diplatinum silicide (space group #139) by PBEsol => volume 15.3 Å³/atom [experimental value: volume = 15.49 Å³/atom (diffraction)]
Mn2IrCo2PdGa2 (space group #42) by MACE-MPA-0 (machine-learned potential) => formation energy -0.27 eV/atom
CaInF6 (space group #225), biaxially strained by -3% in the (001) plane by PBEsol (remark: doubtful: the average over energy may be far from the value at the Fermi level itself, and can even change the other way) => density of states within about 0.2 eV of the Fermi level 1.736 states/eV per atom
sodium uranate(V) (space group #221) by PBEsol => magnetic moment 0.20 μB/atom
RuCo6Ag3 (space group #156) by r2SCAN => magnetic moment 1.11 μB/atom
LuFeSi (space group #129) by MACE-MPA-0 (machine-learned potential) => shear modulus (Hill average) 61.45 GPa, Young's modulus (Hill average) 160.1 GPa, elastic constant C11 203.7 GPa, elastic constant C12 73.25 GPa, elastic constant C13 115.0 GPa, elastic constant C33 209.2 GPa
Zr2CoSi3 (space group #194) by r2SCAN => volume 14.4 Å³/atom
In3Ga2BSb6 (space group #156), biaxially strained by +2% in the (11-20) plane by r2SCAN => volume 31.1 Å³/atom
ordered GeS0.25Se0.25Te0.5 (space group #160), ordering with R3m symmetry, 30% of pairs unlike by SCAN => electron effective mass 0.30 m_e
Sc3YSe3S3 (space group #146) by MACE-MPA-0 (machine-learned potential) => formation energy -1.82 eV/atom
BeSb2 (space group P21/c), at 5 GPa by PBEsol => hole mass (harmonic mean over directions) 0.246 m_e
Ta3Mo5 (space group #155) by PBEsol => computed band gap 0.00 eV
Au2Sn2Te3 (space group #64) by optB88-vdW => density of states within about 0.4 eV of the Fermi level 0.209 states/eV per atom
ordered Mg0.375Hg0.625S0.875Se0.125 (space group #156), lattice fixed to that of Cd3Hg5S7Se by HSE06 => computed smallest direct gap 0.475 eV
Sr2CrTaO6 (space group #87) by PBEsol (remark: not the ground state) => computed band gap 0.74 eV
Pu2Pt2Ge (space group P4/mbm) by PBEsol (remark: not the ground state; without LO-TO splitting) => highest zone-center phonon 159 cm-1
AsO2 (space group Pmna), at 6 GPa by HSE06+D3(BJ) => density of states within about 0.4 eV of the Fermi level 0.007 states/eV per atom
ordered Hg0.5Zn0.5S (space group #186) by PET-OMat-S (machine-learned potential) => shear modulus (Hill average) 22.68 GPa, Young's modulus (Hill average) 60.09 GPa, elastic constant C11 83.48 GPa, elastic constant C12 43.02 GPa, elastic constant C13 38.60 GPa, elastic constant C33 108.6 GPa
Zr2GaB (space group #166), ε_biax = +1% in the (11-20) plane, all other strains zero by r2SCAN => density of states within about 0.2 eV of the Fermi level 0.457 states/eV per atom, mean Fermi velocity 4.769 10⁵ m/s, energy relative to the unstrained cell 2.835 meV/atom, mean in-plane stress, positive in tension 2.526 GPa
Mo2IrAg2Pt3 (space group Pmm2), -2% uniaxial strain along [001] by r2SCAN => density of states within about 0.2 eV of the Fermi level 0.876 states/eV per atom, energy relative to the unstrained cell 4.687 meV/atom, uniaxial stress, positive in tension -5.091 GPa
In2Al4As5P (space group P3m1) by PET-MAD-S 1.6 (machine-learned potential) => shear modulus (Hill average) 34.92 GPa, Young's modulus (Hill average) 88.97 GPa, elastic constant C11 115.1 GPa, elastic constant C12 46.62 GPa, elastic constant C13 31.61 GPa, elastic constant C33 140.4 GPa
NiC2N2SeS (space group Cm), spins up-up-down by revM06 (remark: doubtful) => energy relative to the parallel start 9.681 meV per Ni atom
Nb3MoC4 (space group #166) by PET-MAD-S 1.6 (machine-learned potential) => volume 11.1 Å³/atom
PbCd2ZnSe4 (space group #8) by HLE16 => computed band gap 1.44 eV
dolomite-type CdMgC2O6 (space group R-3) by r2SCAN => formation energy -1.89 eV/atom
SiZrGe2O8 (space group #111) by LDA => computed smallest direct gap 1.987 eV
Sc8Cd3Ag (space group #12), +1.12% [010]/[100] shear strain by r2SCAN => mean distance to the nearest neighbour 3.051 Å, shortest distance from Sc to its first shell of neighbours 3.034 Å, longest distance from Sc to its first shell of neighbours 3.329 Å
PdZn (space group #59) by HISS => computed band gap 0.00 eV
Ir12Co2Ni (space group #87) by r2SCAN => density of states within about 0.4 eV of the Fermi level 0.936 states/eV per atom, spin polarisation near the Fermi level -10.43 %, largest spin moment on one atom 1.987 μB
Fe3Ru2Pt4Ni3 (space group P2/m) by HSE06 (remark: not the ground state) => computed band gap 0.00 eV
Fe5Ir4 (space group #139), +1.2% [110]/[001] shear strain by r2SCAN (remark: not the ground state) => magnetic moment 1.56 μB/atom
WAs (space group #109) by PET-OMat-S (machine-learned potential) => lowest optical phonon at the zone centre (negative if imaginary) 98.14 cm⁻¹